Crystal & Space group & Method & Result & observed \\
\hline
V6MnFe5 & Immm & DFT-r2SCAN & net magnetization 0.35 μB per atom & - \\
AgLaSr$_{2}$ & #99 & DFT-r2SCAN & La 5d electron count per atom (filled states) 2.5; centroid of the occupied La 5d PDOS (E$_{F}$ = 0) -1.01 eV; La 4f electron count per atom (filled states) 0.1; centroid of the occupied La 4f PDOS (E$_{F}$ = 0) -1.11 eV; Ag 4d electron count per atom (filled states) 9.8; centroid of the occupied Ag 4d PDOS (E$_{F}$ = 0) -4.91 eV & - \\
Mg3RhIn3Ge2 & P-62m & DFT-r2SCAN & V$_{zz}$(In) 6.84 ×10²¹ V/m²; asymmetry parameter of the electric field gradient at In 0.71; magnitude of e²qQ/h at the In site 128 MHz; In NQR frequency ν$_{NQR}$ (highest line) 20.4 MHz & - \\
C$_{16}$H$_{20}$Cl$_{2}$CuN$_{8}$O$_{6}$ & #2 & r2SCAN+rVV10 & Cu 3d electron count per atom (filled states) 9.3; Cu 3d-band center vs. VBM (occupied states) -2.09 eV; C 2p electron count per atom (filled states) 2.4; C 2p-band center vs. VBM (occupied states) -5.84 eV; O 2p electron count per atom (filled states) 4.7; O 2p-band center vs. VBM (occupied states) -3.65 eV & - \\
RhLi$_{3}$O$_{4}$ & #12 & DFT-r2SCAN & site-averaged Rh spin moment (incl. induced contributions) 2 μB & - \\
TiCrSbO$_{6}$ & #102 & r2SCAN+U & bulk modulus B 224 GPa & - \\
Y$_{3}$LuS$_{4}$ & #12 & DFT-HSE06 & calculated bandgap energy 0.00 eV & - \\
petzite (AuAg$_{3}$Te$_{2}$) & - & DFT-r2SCAN & hydrostatic pressure coefficient of the energy gap -40.0 meV/GPa; calculated ∂E$_{g}$/∂(ln V) 1.84 eV; calculated direct-gap volume deformation potential a$_{V}$ 0.32 eV; bulk modulus B 46.0 GPa & bulk modulus 52 GPa (cubic petzite, powder, high-pressure XRD) \\